SmRh2 (space group Fd-3m); rVV10; formation enthalpy -0.68 eV atom⁻¹; vs lab value: formation enthalpy -196.5 kJ/mol (direct synthesis calorimetry at 1273 K)
Nb₅Ga₃ (space group I4/mcm, no. 140); HSE06 hybrid DFT; unit-cell parameter a 10.298 Å; c lattice constant 5.043 Å; vs lab value: a = 10.306, c = 5.07 Å (W5Si3 type)